[SCAN+rVV10] Ba2BiSbO6 [R-3]: average volume per atom = 16 Å³/atom; vs expt.: volume 15.66 Å³/atom (diffraction)
[PET-OMAD-S (machine-learned potential)] SnPtSe4 [Imma]: average volume per atom = 25 Å³/atom
[r²SCAN] ordered PtGe0.5Si0.5 [Pmn2_1, orthorhombic], on the lattice of Ni2GeSi: ⟨d_NN⟩ = 2.350 Å, average distance from the Pt site to its 10 nearest neighbors = 2.519 Å
[GGA-PBEsol] CaLaNO [R3m, rhombohedral]: average volume per atom = 16 Å³/atom
[PET-MAD-S 1.6 (machine-learned potential)] W2Mo2GeSi7 [P4mm, tetragonal]: min. optical phonon freq. at Γ (imag. as negative) = 85.24 cm^-1
[AM05] Sc2AsTe [R-3m]: average volume per atom = 22 Å³/atom
[GW (G0W0 from PBE)] RbAuSe [Cmcm, orthorhombic], on the lattice of CsAuSe: computed VBM–CBM gap = 3.0 eV
[SevenNet-0+D3(BJ) (machine-learned potential)] Ba4BiP3O10 [P1, triclinic]: bulk modulus K = 45 GPa